{"compound": "bcc tin", "space_group": "Im-3m", "method": "GFN1-xTB (tight binding)", "V/N [Å³/atom]": 20, "measured": "Sn (I41/amd): volume 27.05 Å³/atom (diffraction)"}
{"compound": "GeSi5N8", "space_group": "Pm", "system": "-1.5% uniaxial strain along [010]", "method": "PET-MAD-S 1.6 (machine-learned potential)", "V/N [Å³/atom]": 11}
{"compound": "Al2NP", "space_group": "P-6m2", "method": "LDA", "V/N [Å³/atom]": 19}
{"compound": "Al6IrTiMo", "space_group": "P2", "system": "under 7.5 GPa pressure", "method": "CHGNet 0.3.0 (machine-learned potential)", "V/N [Å³/atom]": 14}